Formula & Symmetry & System & Theory & Remark & Result & experiment \\
\hline
IrAl$_{8}$ intermetallic & I4/mmm & -1.5% biaxial strain in the (110) plane & DFT-r2SCAN & - & density of electronic states g(E) within roughly 0.2 eV on either side of the Fermi level 0.408 states/eV per atom; E$_{strained}$ − E$_{unstrained}$ 4.939 meV per atom; average of the two in-plane principal stresses (tension taken as positive) -3.745 GPa & - \\
ordered Mg$_{0.5}$Zn$_{0.5}$Se$_{0.25}$Te$_{0.75}$ & P3m1 & - & PBE0 & - & computed band-gap energy 3.05 eV & - \\
GaAlBAs3 & Cm & - & HSE03 & - & atomic volume 19.5 Å³ per atom & - \\
In$_{3}$AlNAs$_{3}$ & P3m1 & -1.2% biaxial strain in the (0001) plane & DFT-HSE06 & - & atomic volume 23.2 Å³ per atom & - \\
CrFe$_{5}$Pd$_{2}$ intermetallic & I4/mmm & - & rVV10 & doubtful & atomic volume 12.7 Å³ per atom & - \\
C$_{4}$H$_{3}$BrN$_{2}$ & P2$_{1}$/c & at 1 GPa & rVV10 & - & atomic volume 11.4 Å³ per atom & C4H3BrN2 (P21/c) at ambient pressure: volume = 12.61 Å³/atom (193 K, diffraction) \\
Y2S2Te & Immm & - & DFT-HSE06 & - & computed direct band gap 2.896 eV & - \\
LuZnGe & P63/mmc & on the lattice of LaZnGe & DFT-r2SCAN & - & density of electronic states g(E) within roughly 0.2 eV on either side of the Fermi level 0.399 states/eV per atom; Voigt–Reuss–Hill shear modulus 29.23 GPa; Young's modulus (Voigt–Reuss–Hill average) 69.42 GPa; elastic constant C$_{11}$ 111.7 GPa; elastic constant C$_{12}$ 42.07 GPa; elastic constant C$_{13}$ -4.83 GPa & - \\
chromium selenide (Cr$_{2}$Se$_{3}$) & P$\bar{3}$1c & +2% biaxial strain in the (0001) plane & DFT-PBEsol & - & atomic volume 19.7 Å³ per atom & unstrained Cr2Se3 (R-3): volume = 19.49 Å³/atom (diffraction) \\
lead cadmium selenide (Pb$_{3}$CdSe$_{4}$) & P4/mmm & -3% uniaxial strain along [110] & PET-MAD-S 1.6 (machine-learned potential) & - & E$_{strained}$ − E$_{unstrained}$ 9.426 meV per atom; axial stress under uniaxial loading (tensile positive) -3.785 GPa & - \\
ordered In$_{0.2}$Ga$_{0.6}$Al$_{0.2}$Sb & Cm & -1.5% uniaxial strain along [1-100] & DFT-PBEsol & - & E$_{strained}$ − E$_{unstrained}$ 1.569 meV per atom; axial stress under uniaxial loading (tensile positive) -1.090 GPa & - \\
CoCu$_{6}$ intermetallic & Fmmm & - & DFT-r2SCAN & - & computed band-gap energy 0.00 eV & - \\
KAgO2 & Pmmm & - & DFT-PBEsol & - & ΔH$_{f}$ -0.72 eV/atom & - \\
CdSiP$_{2}$ & I$\bar{4}$2d & -1.6% uniaxial strain along [110] & mTASK & - & electron effective mass 0.34 m₀ & - \\
3R-TaSe$_{2}$ & R3m & at 2 GPa & DFT (LDA) & - & density of electronic states g(E) within roughly 0.2 eV on either side of the Fermi level 0.778 states/eV per atom; average v$_{F}$ 2.946 10⁵ m/s & - \\
La$_{4}$AgAuSn$_{4}$ intermetallic & Cm & - & PET-OMAD-S (machine-learned potential) & - & bulk modulus B 63 GPa & - \\